DFT results

DFT-PBE gives YGe2SbTe5 [P3m1] (remark: doubtful: it includes the strain energy of another functional's geometry) a formation energy per atom of -0.5 eV per atom.

DFT-PBEsol predicts that Pb3TiO6 [P4/mmm] has a volume per atom of 14 A^3/atom.

DFT-PBEsol gives Na2PO8I [P3] (remark: doubtful) a formation energy per atom of -1.1 eV per atom.

DFT-PBEsol predicts that Zn4CuO5 [R3m] has a crystallographic density D_x of 5.748 g/cm3, a mean distance to the closest neighbouring atom of 1.960 Å, a cell length a of 3.214 Å, a unit-cell edge length c of 39.25 Å and a ⟨d⟩ from the Cu site to its 4 NNs of 1.956 Å.

DFT-PBEsol gives AlGa2In2As5 [Imm2] (ε_biax = +3.6% in the (001) plane, all other strains zero) a total energy per atom referenced to zero strain of 25.58 meV per atom and a ⟨σ_∥⟩ (tension positive) of 4.293 GPa.

DFT-HSE06 predicts that Ti2PbSrO6 [P4/mmm] (P4/mmm configuration, 67% heteroatomic pairs) (remark: doubtful: it includes the strain energy of another functional's geometry) has a total energy with respect to the Fm-3m-ordered phase of 1.001 meV per atom.

Stillinger-Weber (force field) predicts that ZnHgSSe [P3m1] has a volume per atom of 24 A^3/atom.

DFT-HSE06 gives a 2D slab of WSeTe (remark: doubtful) a conduction band minimum below the vacuum level of 2.9 eV.

HSE06@PBE gives Zn5MgO6 [P3m1] (ε_biax = +3% in the (10-10) plane) a computed VBM–CBM gap of 2.6 eV.

PET-OMat-S (machine-learned potential) predicts that AlFeBi2O6 [R3] (ε_biax = +2% in the (0001) plane) (remark: not the ground state) has a volume per atom of 13 A^3/atom.

DFT-PBEsol gives hexagonal ZnTe [P63mc] (ε_[0001] = -1%, uniaxial) (remark: without LO-TO splitting) a maximum zone-center phonon frequency (no LO-TO splitting) of 188 cm⁻¹. Measurements on unstrained ZnTe (zinc blende, F-43m) find a highest zone-centre phonon of 177 cm⁻¹ (single crystal, 300 K, off-resonance Raman).

DFT-PBE gives NbTaLi2O6 [R3] (ε_biax = +2.4% in the (0001) plane) a total energy per atom referenced to zero strain of 7.361 meV per atom and a ⟨σ_∥⟩ (tension positive) of 4.664 GPa.

DFT-PBE gives GaIn2YSb4 [Pmm2] an average DOS within approximately ±0.2 eV of the Fermi level of 0.475 states/eV per atom.

DFT (LDA) gives TiIn2ZnN4 [P-6m2] an electron effective mass m* of 0.09 m_0.

DFT-PBEsol predicts that LiPt [P-6m2] has a (ρλ)_ab of 7.360 10⁻¹⁶ Ω m² and an out-of-plane (c-axis) ρλ product of 32.06 10⁻¹⁶ Ω m².

DFT-PBEsol predicts that CuCNSe [R3m] (remark: without LO-TO splitting) has a maximum zone-center phonon frequency (no LO-TO splitting) of 2179 cm⁻¹.

DFT-r2SCAN predicts that AgRbI2 [P-3m1] (P = 3 GPa) has a computed direct band gap of 3.081 eV.

DFT-PBE gives TlCl [F-43m] a volume per atom of 47 A^3/atom. Experiment gives TlCl (Pm-3m) a volume of 29.68 Å³/atom (diffraction).

DFT-PBEsol predicts that antifluorite Rb2Se [Fm-3m] (at 4 GPa) has a computed VBM–CBM gap of 2.1 eV.

rev-vdW-DF2 gives AlCuTe2 [Amm2] an average DOS within approximately ±0.2 eV of the Fermi level of 0.245 states/eV per atom and a Fermi-surface average of v_F of 8.732 10⁵ m/s.

PBE+D3(BJ) predicts that In4Te2SeS [P3m1] (ε_biax = -1.5% in the (0001) plane) has a lattice strain perpendicular to the (0001) planes of 1.070 %.

DFT-r2SCAN gives Be3Cd3S5Se [P3m1] (ε_[0001] = +2%, uniaxial) a computed direct band gap of 1.897 eV.

DFT-r2SCAN predicts that γ-Ca2SiO4 (ε_biax = -1.5% in the (001) plane) has a direction-averaged hole mass m_h (harmonic mean) of 3.627 m_0, a total energy per atom referenced to zero strain of 3.648 meV per atom and a ⟨σ_∥⟩ (tension positive) of -2.566 GPa.

DFT-PBEsol predicts that Ti3NbO8 [Pmm2] has a cell length a of 3.845 Å, a b lattice parameter of 6.057 Å, a unit-cell edge length c of 8.921 Å, a crystallographic density D_x of 2.914 g/cm3, a mean distance to the closest neighbouring atom of 1.869 Å and a minimum first-shell coordination distance d_min of O of 1.791 Å.